Formula, Symmetry, System, Functional, Remark, Result, measured
tetragonal CrN (chromium nitride), No. 139, "+2.25% shear, axes [110] and [001]", PBEsol, -, maximum local spin moment 2.174 μB; energy difference ΔE with respect to the unstrained lattice 1.144 meV/atom; shear stress σs 1.934 GPa, "unstrained CrN (orthorhombic, Pnma): ordered moment 2.4 μB (for Cr)"
hexagonal niobium vanadium nitride Nb2VN3, No. 187, -, PBEsol, -, E_f -1.33 eV per atom, -
B2NP, R3m, -, optB88-vdW, -, effective mass of electrons 0.42 m0, -
ZrHfN2, Pmmn, -, PET-OMat-S (machine-learned potential), -, bulk modulus 244 GPa, -
rhombohedral barium aluminum zirconium oxide BaAl2ZrO6, No. 155, under 4 GPa, rigid-ion Morse (force field), -, average volume per atom 10.7 Å³ per atom, -
rhombohedral ordered Sc0.5Al0.5N, No. 166, -0.5% biaxial strain parallel to (10-10), rev-vdW-DF2, -, orientationally averaged effective hole mass (harmonic average) 0.481 m0; energy difference ΔE with respect to the unstrained lattice 0.781 meV/atom; mean in-plane normal stress in the tension-positive convention -2.529 GPa, -
marcasite-type osmium diphosphide, No. 58, -, LDA, -, average volume per atom 14.5 Å³ per atom, "volume 14.45 Å³/atom (120 K, diffraction)"
orthorhombic Ti2CN, No. 65, "+3% shear, axes [100] and [010]", r2SCAN, -, average nearest-neighbor distance 2.108 Å; d_min(Ti–first shell) 2.091 Å; longest Ti bond length in the first coordination shell 2.212 Å, -
orthorhombic ordered Ca0.5Sr0.5HfO3, No. 38, -, revPBE, doubtful, orientationally averaged effective hole mass (harmonic average) 1.647 m0, -
double perovskite BYNO, -, -1% biaxial strain parallel to (111), LDA, -, calculated Eg^dir 2.993 eV, "unstrained Ba2YNbO6 (Fm-3m): band gap 3.8 eV (powder, diffuse reflectance)"
trigonal AlInNAs, No. 156, -, PET-OMAD-S (machine-learned potential), -, E_f -0.15 eV per atom, -
orthorhombic intermetallic LuRhCo, No. 74, -3% biaxial strain parallel to (001), PET-OMat-S (machine-learned potential), -, energy difference ΔE with respect to the unstrained lattice 17.17 meV/atom; mean in-plane normal stress in the tension-positive convention -6.034 GPa, -